Simulation summary

We ran r2SCAN (on a learned potential's structures, which DFT didn't relax again where its forces were small, with any size correction from that potential's own relaxations) on HfVO4 in C2/m (remark: here with no correction for the supercell's size) and found that its activation energy for oxygen migration by the vacancy mechanism along the most favourable path is 0.95 eV.
We ran r2SCAN+rVV10 on ScInSn in Cmcm, #63 and found that its net magnetic moment μ is 0.00 Bohr magnetons per atom.
We ran r2SCAN+rVV10 on a (201)-oriented surface of Rb$_2$TaNiSe$_4$ in C2/c, #15 and found that its surface energy σ is 0.27 J/m^2.
We ran r²SCAN on YNiO3 in Pnma and found that its crystal density is 6.19 g cm⁻³, its formation energy with respect to competing phases is -50 meV atom⁻¹, its energy of cohesion is 5.98 eV/atom and its DOS(E$_F$) is 0.11 per eV per atom.
When BaLu7W8O32 in P1 is calculated with r2SCAN+U, the volume is 12.2 Å3/atom.
We ran r²SCAN on a (201)-oriented surface of Tb$_4$CuS$_3$ in Cmmm, #65 and found that its workfunction is 2.88 eV.
When the (100) surface of NiTa2O6 in P42/mnm is calculated with r2SCAN+U, the surface energy σ is 1.34 J/m^2.
We ran HSE on CaP$_3$ in C2/m, #12 and found that its calculated energy gap is 0.70 eV.
When Co$_2$BeSi in P4/mmm, #123 is calculated with r²SCAN, the enthalpy of formation is -0.41 eV/atom.
We ran r2SCAN+rVV10 on SnSe$_3$ in P2$_1$/m, #11 and found that its volume is 27.6 Å3/atom.
We ran G0W0@r2SCAN on Sr$_3$CdO$_4$ in Cmmm, #65 and found that its one-shot GW band gap is 4.05 eV.
When the (131) surface of BiSc6Te5 in C2/m is calculated with r2SCAN+rVV10, the workfunction is 3.22 eV.
When Ag24OsP7Te32 in P1 is calculated with r2SCAN+rVV10, the maximum local magnetic moment is 1.13 μ_B and the saturation magnetisation μ_0M_s is 0.02 T.
We ran r²SCAN on a (001)-oriented surface of SiTeS in C2/m, #12 and found that its surface energy σ is 0.04 J/m^2.
When Rb2W(O2)4 in P21/c is calculated with G0W0@r2SCAN (with r2SCAN's spin-orbit coupling added), the calculated spin-orbit-corrected G0W0 minimum direct gap is 5.57 eV and the calculated E$_g$,dir − E$_g$ (G0W0+SOC) is 0.08 eV.
We ran r2SCAN+rVV10 on a (111)-oriented surface of TiTaOs$_2$ in Fm$\bar{3}$m, #225 and found that its workfunction is 3.86 eV.
We ran DD-RSH-CAM on Ga$_3$BN$_4$ in Cm, #8 and found that its calculated electronic band gap from the dielectric-dependent range-separated hybrid DD-RSH-CAM is 4.07 eV.
When MgNiMnO$_4$ in P4$_1$22, #91 is calculated with r2SCAN+U, the enthalpy of formation is -2.07 eV/atom.
When Y$_4$Ni$_2$C$_5$ in Pmm2, #25 is calculated with r²SCAN, the elongation of the Wulff shape is 1.1, the ECS flatness is 1.05, the surface energy weighted by Wulff facet area fractions is 1.41 J/m^2, the formation energy of a 5 nm nanoparticle is -0.301 eV/atom and the Wulff crystal sphericity is 0.88.
We ran r²SCAN on a (10$\bar{1}$)-oriented surface of YPd$_2$In$_2$ in P2$_1$/m, #11 and found that its surface energy σ is 1.12 J/m^2.
We ran r2SCAN+rVV10 on a (0001)-oriented surface of NiNb$_4$Se$_8$ in P6$_3$/mmc, #194 and found that its workfunction is 5.00 eV.
We ran r2SCAN, against HSE06's band edges on Fe on the Tm site in BaTm$_2$O$_4$ in Cmcm, #63 (remark: 4f levels left out) and found that its donor transition level below the conduction band minimum is 2.91 eV, its E$_A$ − E$_V$ is 2.91 eV and its min(E$_T$ − E$_V$, E$_C$ − E$_T$) for the deepest defect level is 1.51 eV.
When PtSn$_2$ in Pnnm, #58 is calculated with r²SCAN, the crystal density is 10.16 g cm⁻³, the formation energy with respect to competing phases is 24 meV atom⁻¹, the energy of cohesion is 4.48 eV/atom and the DOS(E$_F$) is 0.49 per eV per atom.
In the lab, LiPd2Ge (Fm-3m) shows a band gap of 0 eV (a metal, no gap). When Heusler LiPd2Ge in Fm-3m is calculated with r²SCAN, the calculated energy gap is 0.00 eV.
We ran r2SCAN+rVV10 on HgN$_3$ in P2$_1$/c, #14 and found that its volume is 15.8 Å3/atom.
We ran LDA on ScHf$_5$N$_6$ in C2/m, #12 and found that its calculated energy gap is 0.00 eV.
We ran HSE on Tl2Ti2O5 in C2/m and found that its enthalpy of formation is -2.33 eV/atom.
When the (100) surface of Ag2MoO4 in Fd-3m is calculated with r2SCAN+U+rVV10, the surface energy σ is 0.66 J/m^2.
We ran r2SCAN+U on CrTi5Nb18O36 in P3 and found that its volume is 13.1 Å3/atom.
When a (10$\bar{1}$0)-oriented surface of Mn$_2$Fe$_5$Al in R$\bar{3}$m, #166 is calculated with r²SCAN, the workfunction is 3.99 eV.
We ran a hydrogen-like model (on r2SCAN+rVV10's band mass) on Cl in an interstitial position in SrSbSe$_2$F in P4/nmm, #129 (remark: a hydrogen-like estimate) and found that its donor transition level below the conduction band minimum is 0.00 eV and its min(E$_T$ − E$_V$, E$_C$ − E$_T$) for the deepest defect level is 0.00 eV.
We ran r²SCAN on a (10$\bar{1}$7)-oriented surface of Sc$_2$GeSe in R$\bar{3}$m, #166 and found that its surface energy σ is 0.92 J/m^2.